Computed values

ordered Sc$_{0.5}$Ga$_{0.25}$Al$_{0.25}$N in P4/mmm by PET-OMAD-S+D3(BJ) (machine-learned potential) => lowest ω$_{opt}$(Γ) (< 0 if imaginary) 138.7 1/cm
B$_{3}$NP$_{2}$ in Imm2, +3.6% uniaxial strain along [001], other dimensions held by r2SCAN => average nearest-neighbor distance ⟨d$_{NN}$⟩ 1.743 angstrom, shortest P–X distance (X in the first shell) 1.947 angstrom, longest P–X distance (X = first-shell neighbor) 1.989 angstrom
B$_{4}$P$_{2}$AsSb in R3m by PBEsol => mean atomic volume 13.5 Å³ per atom
Sc2C in R-3m by HSE12s => mean atomic volume 17.6 Å³ per atom
BeZnCd2S2Se2 in Pm by r2SCAN => formation energy from the elements -0.87 eV/atom
intermetallic Hf$_{2}$IrCu in Fm$\bar{3}$m, on the lattice of Hf2FeCu by PBEsol+SOC => density of states N(E) averaged over approximately E$_{F}$ ± 0.2 eV 0.665 states/eV per atom
Ga$_{2}$CaSiN$_{4}$ in I$\bar{4}$2m, at 12 GPa by r2SCAN-L => theoretical E$_{g}$^dir 2.441 eV
chalcopyrite zinc tin arsenide by PET-MAD-S 1.6 (machine-learned potential) (remark: without LO-TO splitting) => highest optical phonon frequency at Γ 236 1/cm
LaTaSbO in P4/nmm by MACE-MPA-0 (machine-learned potential) => formation energy from the elements -1.69 eV/atom
mercury lead tin telluride (HgPb$_{2}$Sn$_{2}$Te$_{5}$) in Imm2 by LDA (remark: doubtful: it includes the strain energy of another functional's geometry) => formation energy from the elements -0.23 eV/atom
lanthanum cobalt nickel oxide (La$_{2}$CoNiO$_{6}$) in R$\bar{3}$ by optB88-vdW+SOC => magnetic moment per atom 0.22 μB per atom
RbKBaSrI6 in R3 by r2SCAN => a-axis length 8.877 angstrom, lattice constant c 22.81 angstrom, calculated density 3.555 g/cm³, average nearest-neighbor distance ⟨d$_{NN}$⟩ 3.369 angstrom
NbLa$_{2}$AsO$_{8}$ in I$\bar{4}$m2, +2% biaxial strain in the (100) plane, other dimensions held by r2SCAN => theoretical E$_{g}$^dir 4.779 eV
iron nickel zinc carbide (Fe$_{3}$Ni$_{3}$Zn$_{2}$C$_{2}$) in Fmmm by LDA (remark: doubtful: it includes the strain energy of another functional's geometry) => enthalpy of mixing ΔH$_{mix}$ from the Pm$\bar{3}$m end members Fe$_{3}$ZnC and Ni$_{3}$ZnC 5.653 meV/atom
In$_{6}$NP$_{2}$As$_{3}$ in P3m1, +2% biaxial strain in the (0001) plane by N12 => energy difference ΔE with respect to the unstrained lattice 7.418 meV/atom, direction-averaged in-plane stress σ$_{ip}$ (positive for tension) 2.433 GPa
ordered Zr$_{0.5}$Ti$_{0.5}$N in P4/mmm by LDA => density of states N(E) averaged over approximately E$_{F}$ ± 0.2 eV 0.400 states/eV per atom, mean carrier speed at the Fermi energy 7.464 10⁵ m/s, E − E(P$\bar{6}$m2) -46.39 meV/atom
TiVN in P4/mmm by r2SCAN => theoretical E$_{g}$ 0.00 eV
intermetallic Fe$_{3}$Pt$_{2}$Ni in P4/mmm by PET-OMat-S (machine-learned potential) => mean atomic volume 13.1 Å³ per atom
carbon in Fd$\bar{3}$m, -2.4% uniaxial strain along [111] by HSE06+BSE => n(589 nm) with excitonic effects 2.496 [measured: unstrained C (Fd-3m): refractive index 2.418 (at 589 nm)]
intermetallic MoZn$_{3}$Ga$_{3}$ in R$\bar{3}$m by WC => density of states N(E) averaged over approximately E$_{F}$ ± 0.2 eV 0.434 states/eV per atom
intermetallic CoNi$_{3}$ in R$\bar{3}$m, +0.8% biaxial strain in the (0001) plane by LDA => density of states N(E) averaged over approximately E$_{F}$ ± 0.2 eV 1.333 states/eV per atom, mean carrier speed at the Fermi energy 2.722 10⁵ m/s, spin polarization near the Fermi level -73.61 %, largest atomic spin magnetic moment 1.618 Bohr magnetons [measured: unstrained CoNi3 (Fm-3m): ordered moment 1.9 μB (for Co, neutron diffraction)]
CaGeTe$_{2}$ in P1 by PBEsol => a-axis length 4.300 angstrom, lattice parameter b 4.413 angstrom, lattice constant c 6.210 angstrom, calculated density 5.187 g/cm³, average nearest-neighbor distance ⟨d$_{NN}$⟩ 2.890 angstrom, average distance between Ge and its 3 nearest neighbours 2.844 angstrom
barium lanthanum selenide (BaLa$_{2}$Se$_{3}$) in P$\bar{3}$m1 by OFR2 => density of states N(E) averaged over approximately E$_{F}$ ± 0.2 eV 0.456 states/eV per atom
intermetallic CoRu$_{3}$Sn$_{8}$ in P422 by MACE-MPA-0 (machine-learned potential) => G$_{Hill}$ 50.63 GPa, Hill Young's modulus E$_{H}$ 132.7 GPa, c$_{11}$ 203.8 GPa, c$_{12}$ 80.27 GPa, c$_{13}$ 74.99 GPa, c$_{33}$ 183.8 GPa